Computed values

compound  symmetry  case  method  remark  result  experiment
rock-salt calcium telluride  Fm-3m  -2% [001] uniaxial strain  r²SCAN  -  atomic volume 32.1 Å3/atom  unstrained CaTe (Fm-3m): volume = 31.93 Å³/atom (diffraction)
indium monoselenide  P6_3/mmc  initial structure: wurtzite  PBE+D3  -  elastic stiffness coefficient c44 17.83 GPa; total-energy difference E − E_P63/mmc 173.8 meV atom⁻¹  -
NaLiNi2O4  C2/m  -  PBE  doubtful  lattice constant c 5.377 Å  -
In2AlAs2Sb  P3m1  at a pressure of 2 GPa  PET-MAD-S 1.6 (machine-learned potential)  without LO-TO splitting  highest optical phonon frequency at Γ 332 1/cm  -
Ga4TeSe3  P3m1  -  PET-OMat-S+D3(BJ) (machine-learned potential)  -  bulk elastic modulus 30 GPa  -
Heusler MnPd2Ge  Fm-3m  biaxially strained by -1.5% in the (001) plane  CHGNet 0.3.0 (machine-learned potential)  -  strain energy Es -2.068 meV atom⁻¹; direction-averaged in-plane stress σip (positive for tension) 1.289 GPa  -
Mg3Cd4HgS8  Pm  -  revPBE  -  theoretical band gap 1.60 eV  -
WSn2  P6222  -  CHGNet 0.3.0 (machine-learned potential)  -  atomic volume 20.4 Å3/atom  -
selenium  Pmma  biaxially strained by +3% in the (001) plane  r2SCAN+D3(BJ)  -  N(E) within ~0.2 eV of EF 0.488 states/eV per atom; average vF 9.793 10⁵ m/s; direction-averaged in-plane stress σip (positive for tension) 3.624 GPa  -
V2Te3  R-3  -2% biaxial strain in the (0001) plane  PET-OMat-S (machine-learned potential)  -  strain energy Es 4.300 meV atom⁻¹; direction-averaged in-plane stress σip (positive for tension) -1.333 GPa  -
Pb2ZrTiO6  P4/mmm  -  mBJ  -  directionally averaged hole effective mass (harmonic mean) 0.572 m_e  -
Co3PdSi4  R3  under uniaxial strain of +1.5% in the [0001] direction, other dimensions fixed  GFN1-xTB (tight binding)  -  strain energy Es 1.851 meV atom⁻¹; σ (uniaxial, tension positive) 2.945 GPa  -